DFT results

We ran PBE+U on trirutile CoTa2O6 (+1.5% uniaxial strain parallel to [100]) and found that its largest local magnetic moment (spin contribution) is 2.653 μB.
When AgGaMnO4 (Cmcm) is calculated with DFT (r2SCAN), the largest local magnetic moment (spin contribution) is 3.610 μB.
We ran WC on RuPdGe (P4/nmm, #129) (remark: doubtful) and found that its largest local magnetic moment (spin contribution) is 0.004 μB.
When CrSBr (Pmmn) (-0.8% uniaxial strain along [001]) is calculated with DFT (LDA), the largest local magnetic moment (spin contribution) is 2.670 μB, the E(ε) − E(0) is 0.095 meV per atom and the applied uniaxial stress (σ > 0 for tension) is -0.190 GPa. Experimentally, unstrained CrSBr (orthorhombic FeOCl-type, Pmmn) has an ordered moment of 3.09 μB (for Cr, 1.8 K, neutron powder diffraction).
We ran DFT (PBEsol) on La2TiNiO6 (P4/mmm, #123) (remark: doubtful) and found that its largest local magnetic moment (spin contribution) is 0.482 μB. Experimentally, La2TiNiO6 (P21/c) has an ordered moment of 2.05 μB (for Ni, 1.5 K, neutron powder diffraction).
When SrNi2Mn2O8 (R-3, #148) is calculated with DFT (r2SCAN), the largest local magnetic moment (spin contribution) is 1.630 μB.
We ran DFT (PBEsol) on Li2MnF4 (Cmmm, #65) (under biaxial strain of +2% in the (001) plane, other dimensions fixed) and found that its largest local magnetic moment (spin contribution) is 4.550 μB, its E(ε) − E(0) is 2.520 meV per atom and its average in-plane stress (tensile positive) is 2.549 GPa.
We ran DFT (PBE) on BaFe2HfO6 (R3, #146) (under biaxial strain of -2% in the (10-10) plane) and found that its largest local magnetic moment (spin contribution) is 3.713 μB, its E(ε) − E(0) is 6.958 meV per atom and its average in-plane stress (tensile positive) is -4.358 GPa.
We ran DFT (PBEsol) on TiVO4 (P2_1/m, #11) and found that its largest local magnetic moment (spin contribution) is 0.650 μB.
When NaNi2F6 (P4_2nm, #102) is calculated with PBE+U, the largest local magnetic moment (spin contribution) is 2.320 μB.
We ran DFT (PBEsol) on LiFeAs2O7 (C2) and found that its largest local magnetic moment (spin contribution) is 3.998 μB. Measurements on it find an ordered moment of 4.28 μB (for Fe, incommensurate spiral structure, neutron powder diffraction).
We ran hybrid DFT (HSE06) on MnSe2 (Pa-3) and found that its largest local magnetic moment (spin contribution) is 1.192 μB. When MnSe2 (pyrite, Pa-3) is measured, the ordered moment is 5 μB (for Mn).
When alpha-Cr2O3 is calculated with DFT (PBEsol) (remark: not the ground state; doubtful), the largest local magnetic moment (spin contribution) is 2.415 μB. As measured, Cr2O3 (R-3c) has an ordered moment of 2.76 μB (for Cr, extrapolated to 0 K).
We ran DFT (PBE) on PdNiAg2 (Pmmm, #47) (opposite spins on successive (001) layers) and found that its largest local magnetic moment (spin contribution) is 0.386 μB and its E − E(FM start) is -0.95 meV per Ni atom.
We ran PBE+U on MnBi2O6 (P4_2/mnm, #136) and found that its largest local magnetic moment (spin contribution) is 3.330 μB.
When NaCl-type MnTe (lattice fixed to that of CrTe) is calculated with HSEsol, the largest local magnetic moment (spin contribution) is 4.525 μB. Experimentally, unstrained MnTe (NiAs type, P63/mmc) has an ordered moment of 5 μB (for Mn).
When CeRuPO (P4/nmm, #129) (at 20 gigapascals) is calculated with DFT (PBEsol), the largest local magnetic moment (spin contribution) is 0.000 μB.
When BaFe2Se4 (P6322) is calculated with DFT (PBE), the largest local magnetic moment (spin contribution) is 3.121 μB. As measured, BaFe2Se4 (I4/m) has an ordered moment of 2.09 μB (for Fe, at 2 K, by neutron diffraction, on a powder).
When Cu2V2O7 (C2/m, #12) (applied [100]–[010] shear of +1.12%) is calculated with DFT (PBE), the largest local magnetic moment (spin contribution) is 0.494 μB, the E(ε) − E(0) is 0.044 meV per atom and the shear stress τ is 0.084 GPa. In experiments on unstrained Cu2V2O7 (Fdd2), the ordered moment is 0.93 μB (for Cu, neutron diffraction).
We ran DFT (PBEsol) on grattarolaite (Fe3PO7) (R3m, #160) (under biaxial strain of -2.25% in the (0001) plane) (remark: not the ground state) and found that its largest local magnetic moment (spin contribution) is 3.694 μB, its E(ε) − E(0) is 5.600 meV per atom and its average in-plane stress (tensile positive) is -3.342 GPa. As measured, unstrained Fe3PO7 (rhombohedral, non-centrosymmetric, R3m) has an ordered moment of 4.3 μB (powder, for Fe).
We ran DFT (PBE) on Mg2Ir5CoB2 (P4/mbm, #127) and found that its largest local magnetic moment (spin contribution) is 1.920 μB.
We ran PBE+U on La2Cu2Cr3O10 (I4/mmm, #139) and found that its largest local magnetic moment (spin contribution) is 2.820 μB.
When Cs3CoBr5 (I4/mcm) is calculated with hybrid DFT (HSE06), the largest local magnetic moment (spin contribution) is 2.621 μB.
We ran SCAN on CeRu2Si2 (I4/mmm, #139) (-3% uniaxial strain parallel to [100]) and found that its largest local magnetic moment (spin contribution) is 0.705 μB.
We ran r2SCAN+rVV10 on cubic LaCoO3 (Pm-3m) (remark: doubtful) and found that its largest local magnetic moment (spin contribution) is 1.552 μB.
When Li12EuZn (Fm-3c, #226) is calculated with PBE+U, the largest local magnetic moment (spin contribution) is 6.780 μB.
We ran DFT (PBE) on MnFe2Al (I4/mmm, #139) and found that its largest local magnetic moment (spin contribution) is 2.094 μB.
When CoZnO3 (R-3, #148) (uniaxial ε_[0001] = +1%, ε_⊥ = 0) is calculated with PW91, the largest local magnetic moment (spin contribution) is 0.660 μB.
When cubic Rb2MnF6 is calculated with HSEsol, the largest local magnetic moment (spin contribution) is 2.894 μB.
We ran DFT (PBEsol) on perovskite TiFeO3 (Pnma) (+2% biaxial strain in the (100) plane) (remark: not the ground state) and found that its largest local magnetic moment (spin contribution) is 3.580 μB, its E(ε) − E(0) is 6.188 meV per atom and its average in-plane stress (tensile positive) is 5.316 GPa. In experiments on unstrained TiFeO3 (ilmenite, R-3), the ordered moment is 4 μB (for Fe).
When Na3PtMnO4 (Cmcm, #63) is calculated with DFT (r2SCAN), the largest local magnetic moment (spin contribution) is 3.600 μB.
We ran hybrid DFT (HSE06) on RbKMnF4 (I4mm) and found that its largest local magnetic moment (spin contribution) is 4.633 μB.